First-principles data

γ-silver sulfide iodide; PBE+D3(BJ); volume 22.6 Å³/atom; vs measured: volume 23.27 Å³/atom (diffraction)
zirconium monosilicide (ZrSi) (P6$_3$/mmc), (0001) plane strained biaxially by +1.6%; PBEsol; lattice constant c 6.716 Å; density 4.847 g/cm³; mean distance to the nearest neighbour 2.739 Å; shortest distance from Si to its first shell of neighbours 2.739 Å; longest distance from Si to its first shell of neighbours 2.739 Å; strain normal to the (0001) plane -1.271 %; vs measured: unstrained ZrSi (FeB type, Pnma): density 5.65 g/cm³ (x-ray)
PbHgS2 (P-4m2); GW (G0W0 from PBE); calculated smallest direct gap 1.514 eV
zinc oxide (ZnO) (P6$_3$mc); WC; calculated smallest direct gap 0.569 eV; vs measured: ZnO (wurtzite, P63mc): band gap 3.37 eV (bulk)
WHfSe$_8$ (P422); MACE-MPA-0 (machine-learned potential); elastic constant C44 23.70 GPa
ScIn$_2$P$_2$Bi (P-6m2); LDA; energy of formation 0.06 eV/atom
PbHfSi2O8 (Imm2); TASK; mean electron mass 0.35 m_e
In3GaO6 (R3), +2.4% uniaxial strain along [0001], other dimensions held; PET-MAD-S 1.6 (machine-learned potential); energy relative to the unstrained cell 5.196 meV/atom; uniaxial stress, positive in tension 5.740 GPa
ordered Hg$_{0.2}$Zn$_{0.8}$S$_{0.6}$Se$_{0.4}$ (Cm); PET-MAD-S 1.6 (machine-learned potential); volume 22.0 Å³/atom
soda niter (sodium nitrate), (0001) plane strained biaxially by +1.5%; PBEsol; calculated smallest direct gap 3.254 eV
Al$_3$Ga$_2$InSb$_6$ (Cm); PBEsol; density 4.931 g/cm³; mean distance to the nearest neighbour 2.666 Å; lattice constant a 14.55 Å; lattice constant b 4.394 Å; lattice constant c 12.41 Å; β of the conventional cell 115.2 °
Al$_7$Zn (P4/mmm); r2SCAN; density of states within about 0.2 eV of the Fermi level 0.335 states/eV per atom
MoSe2, sheet, +1.5% biaxial strain in its plane; GFN1-xTB (tight binding); energy relative to the unstrained cell 4.275 meV/atom; mean in-plane stress, positive in tension 1.356 N/m
BaGd (Pm-3m); PBE (remark: doubtful); density of states within about 0.2 eV of the Fermi level 2.385 states/eV per atom; spin polarisation near the Fermi level -32.73 %
NaP$_2$SbSe$_6$ (C2); MACE-MPA-0+D3(BJ) (machine-learned potential); bulk modulus 25 GPa
TaAlN2 (P-6); LDA; density of states within about 0.4 eV of the Fermi level 0.211 states/eV per atom
Ni$_3$Pd (Cmmm), (100) plane strained biaxially by -2.4%; MACE-MPA-0 (machine-learned potential); volume 11.9 Å³/atom
InScP$_2$ (P4/mmm); LDA; volume 19.1 Å³/atom
SiSn (R-3m), +1% biaxial strain in the (11-20) plane; HSE06@PBE (remark: doubtful: the step to a band edge, which was taken from another method's bands, may not hold here); calculated smallest direct gap 0.874 eV
SnCSe4 (C2/m); r²SCAN+SOC; density of states within about 0.4 eV of the Fermi level 0.349 states/eV per atom
ordered Ti$_{0.5}$Hf$_{0.5}$O$_2$ (Cmmm), (001) plane strained biaxially by -0.8%; SevenNet-l3i5 (machine-learned potential); volume 11.6 Å³/atom
GaIn$_2$Se$_2$S, sheet, uniaxially strained by -1.5% along a shortest lattice vector; HSE06@PBE; ionization energy 6.42 eV
tungsten disulfide (WS$_2$), sheet; rSCAN; electron affinity 4.04 eV
Sr2PbHfO6 (Fm-3m); PBEsol; mean electron mass 0.32 m_e